Calculated properties

HSE06 gives orthoenstatite-type MgGeO3 a calculated E_g^dir of 4.99 eV. Measurements on MgGeO3 (Pbca) find an optical gap of 5.68 eV (polycrystal, 295 K, diffuse reflectance).